Simulation summary

Ba2YNi4O8 [Cmmm] by PBE -> calculated density 6.026 g/cm^3, mean nearest-neighbour distance 2.037 angstrom, cell length a 3.767 angstrom, b-axis length 27.28 angstrom, cell length c 3.896 angstrom, average Ni-site bond length (4 nearest neighbors) 1.911 angstrom
CoNiSi4 [C2/m], -1.5% uniaxial strain along [001] by revPBE -> density of states within about 0.4 eV of the Fermi energy 0.197 states/eV per atom
WS2 [P63/mmc] by PBE -> direction-averaged hole mass mh (harmonic mean) 0.618 m_e [measured: WS2 (single-layer 2H, P63/mmc): hole mass = 0.45 m_e (monolayer, doped, 85 K, ARPES)]
Cu2AuAl [Fm-3m] by EAM (force field) -> mean atomic volume 14.2 Å3/atom
InBAl2P4 [Pm], on the lattice of InBAl2As4 by PET-OMat-S+D3(BJ) (machine-learned potential) (remark: without LO-TO splitting) -> highest-frequency Γ mode without LO–TO splitting 556 cm-1
GaTaC2 [P63mc] by RPBE -> direction-averaged hole mass mh (harmonic mean) 2.937 m_e
In3Al3PAs5 [P3m1] by PBE+D3 -> direction-averaged hole mass mh (harmonic mean) 0.155 m_e
LaAlO3 [P3m1] by PBE0@PBE -> calculated band gap Eg 4.21 eV [measured: LaAlO3 (perovskite, R-3c): band gap = 5.6 eV]
Sr2ZrSnO6 [Pmm2] by MACE-MPA-0 (machine-learned potential) (remark: without LO-TO splitting) -> highest-frequency Γ mode without LO–TO splitting 734 cm-1
rock-salt TiN [Fm-3m], +5.4% shear strain between [110] and [001] by GFN1-xTB (tight binding) (remark: without LO-TO splitting) -> highest-frequency Γ mode without LO–TO splitting 291 cm-1
SnGeSiN4 [Pm], +3% biaxial strain in the (100) plane by PET-OMAD-S (machine-learned potential) -> mean atomic volume 13.4 Å3/atom
LuHg [Pm-3m], on the lattice of LuAu by SCAN -> density of states within about 0.2 eV of the Fermi energy 0.467 states/eV per atom, Fermi-surface average of vF 7.281 10⁵ m/s
SbAsN2, sheet, +2.25% biaxial strain in its plane by PBE -> calculated minimum vertical band gap 1.712 eV
AuSb2 [Fm-3m] by PBEsol -> mean nearest-neighbour distance 2.932 angstrom, cell length a 6.772 angstrom, average Sb-site bond length (4 nearest neighbors) 2.932 angstrom [measured: a = 6.656 Å (diffraction)]
Co3Pt3Cu2 [R3m] by MACE-MPA-0 (machine-learned potential) -> compression modulus 200 GPa
ReNiP [F-43m] by PBEsol -> E_form 0.53 eV/atom